Calculated properties

With vdW-DF-cx, we obtain for Mo6C5 [C2/m] (remark: doubtful: it includes the strain energy of another functional's geometry) a formation energy of -0.05 eV per atom. Calculations on a two-dimensional structure of GeSb₂S₄ (on the lattice of GeSb2Se4) with DFT-LDA (remark: doubtful) yield a density of states within about 0.2 eV of the Fermi level of 0.143 states/eV per atom. Calculations on ScGaO₃ [I4/mcm] with PET-OMat-S (machine-learned potential) yield a volume of 10.7 Å³ per atom. With PET-OMAD-S (machine-learned potential), we obtain for Ti3Al [P63/mmc] (-0.5% uniaxial strain along [0001]) a volume of 16.1 Å³ per atom. As measured, unstrained Ti3Al (P63/mmc) has a volume of 16.72 Å³/atom (300 K, diffraction). Calculations on Sr₂ZnN₂ [I4/mmm] (-2% biaxial strain in the (100) plane) with GGA-PBEsol yield a volume of 18.1 Å³ per atom. When unstrained Sr2ZnN2 (I4/mmm) is measured, the volume is 19.24 Å³/atom (diffraction). With PBE0@PBE, we obtain for GeSn₂N₄ [Pm] a calculated smallest direct gap of 1.946 eV. With r2SCAN+rVV10, we obtain for GaIn₂N₃ [Cmcm] a mean electron effective mass of 0.08 electron masses. With DFT-LDA, we obtain for ordered AlP₀.₂₅As₀.₇₅ [Pmm2] a formation energy of -0.53 eV per atom.